crystal & space group & case & theory & remark & result & experiment \\
\hline
Pd3Ni3CuAu2In3 & P-1 & - & r2SCAN & - & crystallographic density D$_x$ 11.88 g/cm³; average nearest-neighbor distance ⟨d$_{NN}$⟩ 2.704 Å; unit-cell edge length a 5.488 Å; unit-cell parameter b 5.504 Å; length of lattice vector c 6.798 Å; mean bond length at the Au site for 12-fold coordination 2.792 Å & - \\
tetragonal TaYSb & #129 & - & PET-MAD-S 1.6 (machine-learned potential) & - & volume 23.2 Å³/atom & - \\
Be5Ti & P6/mmm & - & optPBE-vdW & - & ΔE$_f$ -0.21 eV atom⁻¹ & - \\
ZrTi3Si4 & Cm & +1% uniaxial strain along [100] & PBEsol & - & density of electronic states g(E) within roughly 0.2 eV on either side of the Fermi level 0.374 states/eV per atom; strain-induced change in total energy 0.754 meV atom⁻¹; σ (uniaxial, tension positive) 1.600 GPa & - \\
Tl2PbICl3 & Cm & - & HSE06 & - & ΔE$_f$ -1.05 eV atom⁻¹ & - \\
trigonal Sn$_3$HfS$_3$Se$_5$ & #156 & uniaxial strain ε = +1.5% along [11$\bar{2}$0] & rVV10 & - & min. optical phonon freq. at Γ (imag. as negative) 14.50 1/cm & - \\
orthorhombic Hg$_3$BeS$_2$Se$_2$ & #42 & (001) biaxial strain, ε = +1% & TM & - & strain-induced change in total energy 0.710 meV atom⁻¹; ⟨σ$_∥$⟩ (tension positive) 0.482 GPa & - \\
tetragonal Ga$_2$MnBaGe & #123 & (100) biaxial strain, ε = +2.4% & HSE06 & - & computed energy gap 0.00 eV & - \\
orthorhombic Al$_2$ZnW & #69 & - & PET-OMat-S (machine-learned potential) & - & volume 14.9 Å³/atom & - \\
tetragonal PbCd$_2$S$_2$Te & #119 & - & r²SCAN+rVV10 & - & volume 31.4 Å³/atom & - \\
rhombohedral ordered BaS$_{0.5}$Te$_{0.5}$ & #166 & - & PBEsol & without LO-TO splitting & top zone-centre optical mode 169 1/cm & - \\
tetragonal ordered Sc$_{0.2}$In$_{0.8}$N & #119 & - & TM & - & volume 15.4 Å³/atom & - \\
trigonal PtRh$_2$Cu$_3$ & #156 & at the lattice parameters of Ru$_3$Rh$_2$Pt & LDA & - & density of electronic states g(E) within roughly 0.2 eV on either side of the Fermi level 1.218 states/eV per atom; largest atomic spin magnetic moment 0.000 μB & - \\
cubic PdCu$_4$La & #216 & - & HISS & - & computed energy gap 0.00 eV & - \\
orthorhombic Ga$_3$In$_2$P$_2$As$_3$ & #44 & - & r2SCAN & without LO-TO splitting & top zone-centre optical mode 349 1/cm & - \\
tetragonal InRuSc$_2$ & #123 & 1 GPa & revTPSS & - & volume 18.8 Å³/atom & InRuSc2 (P4/mmm) at ambient pressure: volume = 19.23 Å³/atom (293 K, diffraction) \\